Within MACE-MPA-0 (machine-learned potential), hexagonal cobalt mononitride (CoN) in P6_3mc is found to have an energy relative to the zinc blende structure of 62.25 meV/atom.

Within r2SCAN+D3(BJ), rhombohedral Bi4SSe3Te2 in R3m is found to have a calculated band gap of 0.88 eV.

Within PET-OMat-S (machine-learned potential), orthorhombic Ti2CrCoPt2Al2 in Pmmm is found to have an energy relative to the P-4m2 order of 46.18 meV/atom.

As measured, CuO (C2/c) has a volume of 10.13 Å³/atom (diffraction). CuO in P42/mmc was studied in optB86b-vdW, where its volume equals 10.9 Å³ per atom.